Na₂CuPS₄ in I4̄2m
functional: HSE06 hybrid DFT
volume: 22.1 A^3/atom

θ-Al₂Cu
functional: PET-OMAD-S (machine-learned potential)
B0: 101 GPa
expt.: bulk modulus 113.4 GPa (4.2 K, ultrasonic pulse-echo)

CsC4N3 in P-1
functional: DFT (PBEsol)
directionally averaged hole effective mass (harmonic mean): 3.465 m_0
G_VRH: 2.03 GPa
isotropic Young's modulus in the Voigt–Reuss–Hill (VRH) scheme: 5.66 GPa
Γ-point frequency of the computational cell's topmost phonon branch: 2237 cm^-1
Poisson's ratio (Hill): 0.397
polycrystalline longitudinal elastic wave velocity vl: 2.478 km/s

Pb₂AlTaO₆ in Fm3̄m, -1% (001) biaxial strain
functional: WC
volume: 12.0 A^3/atom

CaMg₂CdO₄ in Cmmm, +3% (001) biaxial strain
functional: vdW-DF2
volume: 13.3 A^3/atom

ScHf₃Ti₂ in P6̄2m
functional: rev-vdW-DF2
D(E) averaged from about 0.2 eV below to about 0.2 eV above EF: 0.834 states/eV per atom

CaInSiH in P3m1
functional: DFT-LDA
G_VRH: 35.99 GPa
isotropic Young's modulus in the Voigt–Reuss–Hill (VRH) scheme: 88.56 GPa
elastic stiffness constant C11: 135.1 GPa
elastic stiffness constant C12: 45.56 GPa
elastic stiffness constant C13: 25.95 GPa

Al₆C₃TeS₂ in C2
functional: r2SCAN meta-GGA
S–neighbour distance averaged over the 4 closest atoms: 2.391 Å
Te–neighbour distance averaged over the 4 closest atoms: 2.562 Å

NiPt₂Fe in P4/mmm
functional: DFT-LDA
D(E) averaged from about 0.4 eV below to about 0.4 eV above EF: 1.086 states/eV per atom
spin polarization P close to the Fermi level: -46.38 %
highest spin moment of any atom: 3.027 μ_B

ordered Nb₀.₂Ta₀.₈ in I4/mmm
functional: r2SCAN meta-GGA
crystallographic density Dx: 15.04 g/cm³
mean NN distance: 2.859 Å
cell parameter a: 3.305 Å
unit-cell parameter c: 16.51 Å
⟨d⟩ from the Ta site to its 8 NNs: 2.862 Å

TiW₂MoS₂Se₆ in Pmm2
functional: revTPSS
remark: doubtful: it includes the strain energy of another functional's geometry
E_f: -0.74 eV per atom

Sc₂MoAl₃ in R3̄m
functional: AM05
D(E) averaged from about 0.2 eV below to about 0.2 eV above EF: 0.779 states/eV per atom

ordered ZnSe₀.₂₅Te₀.₇₅ in I4̄2m
functional: HISS+SOC
computed energy gap: 2.25 eV

Hf₄AsC₂S in P6̄m2, using the Hf₄AuC₂S cell parameters
functional: HSE03
computed energy gap: 0.00 eV

Sr₃BiBr₃ in Pm3̄m
functional: r2SCAN+SOC
directionally averaged hole effective mass (harmonic mean): 0.270 m_0

ordered Ba₀.₇₅Ca₀.₂₅ in Fm3̄m
functional: DFT-LDA
computed energy gap: 0.00 eV

ordered Mg₀.₅Hg₀.₅O in R3̄m
functional: HSE06 hybrid DFT
computed energy gap: 3.16 eV

BaPbO₃ in R3̄
functional: DFT-LDA
volume: 17.1 A^3/atom
expt.: BaPbO3 (C2/m): volume 15.47 Å³/atom (diffraction)

Y₂SiSe in R3̄m
functional: PET-OMAD-S (machine-learned potential)
B0: 68 GPa

CdHgZnTe₃ in Pmm2
functional: r2SCAN meta-GGA
electron band mass: 0.06 m_0

calcite CaCO₃
functional: HSE06 hybrid DFT
E_f: -2.38 eV per atom
expt.: formation enthalpy -1206.9 kJ/mol (calcite)

PdNiAgSn in I4̄m2
functional: rev-vdW-DF2
E_f: -0.19 eV per atom

TiSi₂Se₆ in P3̄1m
functional: DFT-LDA
E_f: -0.47 eV per atom

CrAsSiO in P4/nmm
functional: DFT-LDA
net spin moment: 0.00 Bohr magnetons per atom